Simulation summary

double perovskite Sr₂CoNbO₆ in No. 225, La_Sr, 1 out of 8 by mTASK => maximum local spin moment 3.072 μB
Ge₂VF₈ in No. 12 by rVV10 => maximum local spin moment 0.804 μB
copper nickel oxide (Cu₂NiO₃) in No. 59, (010) face, 9.3 Å thick by DFT (LDA) (remark: not the ground state; doubtful) => maximum local spin moment 0.038 μB
MnGa2S2Se2 in C2 by DFT-PBEsol => maximum local spin moment 4.106 μB
aluminum manganese tungsten oxide (Al₂MnWO₈) in No. 65, (010) face, 9.7 Å thick by AM05 => maximum local spin moment 2.692 μB
cesium thallium titanium chloride (Cs₂TlTiCl₆) in No. 225, Ru_Ti, 1 out of 4 by DFT-PBEsol => maximum local spin moment 0.619 μB
lithium iron aluminum oxide (LiFeAl₂O₆) in No. 12, (010) face, 16.8 Å thick by DFT-HSE06 (remark: not the ground state) => maximum local spin moment 2.843 μB
potassium praseodymium oxide (KPrO₂) in No. 166, (11-20) face, 3.6 Å thick by DFT-r2SCAN => maximum local spin moment 1.809 μB
InGaCrAlO6 in R3 by DFT-HSE06 => maximum local spin moment 2.582 μB
cubic perovskite KVF₃ by r²SCAN+rVV10 (remark: not the ground state) => maximum local spin moment 2.405 μB
holmium cobalt germanide (HoCoGe₂) in No. 63, (001) face, 4.1 Å thick by DFT-PBEsol => maximum local spin moment 3.473 μB
cesium neptunium bromide (Cs₂NpBr₆) in No. 225, (111) face, 12.7 Å thick by DFT-r2SCAN => maximum local spin moment 3.183 μB
FePdNi intermetallic in No. 107, (100) face, 5.2 Å thick by DFT-HSE06 (remark: doubtful: the result may have an error that comes from the set-up or the analysis) => maximum local spin moment 3.435 μB
KH₂NiPO₅(100) slab in No. 31, 11.0 Å thick by DFT-HSE06 => maximum local spin moment 1.763 μB
GdCu₄In intermetallic in No. 216 by BEEF-vdW => maximum local spin moment 6.754 μB [experimental value: ordered moment = 6.9 μB (for Gd, 2 K, hot-neutron powder diffraction)]
BiMnO3 in Pnma, (100) surface, 5.6 Å film by HISS => maximum local spin moment 3.430 μB
Ra2IrNiO6 in Fm-3m by DFT-r2SCAN => maximum local spin moment 1.753 μB
perovskite YbVO₃ by DFT-HSE06 => maximum local spin moment 1.453 μB [experimental value: ordered moment = 1.2 μB (distorted perovskite, for V, 4.2 K, neutron diffraction)]
vanadium silver oxide (V₂AgO₆) in No. 2, (100) face, 6.9 Å thick by HISS (remark: doubtful) => maximum local spin moment 0.598 μB
magnesium palladium copper oxide (MgPdCuO₄) in No. 74 by r²SCAN+D3(BJ) => maximum local spin moment 0.676 μB
nickel tantalum oxide (NiTaO₄) in No. 109, (100) face, 9.8 Å thick by r²SCAN+rVV10 => maximum local spin moment 1.574 μB
Gd2O3, (11-20) film, about 7 Å thick, with La for the outermost Gd by DFT-HSE06 => maximum local spin moment 6.844 μB
MnB₂GeO₆ in No. 148 by r²SCAN+rVV10 => maximum local spin moment 4.454 μB
calcium nickel oxide (CaNi₄O₈) in No. 166 by LDA+U => maximum local spin moment 1.744 μB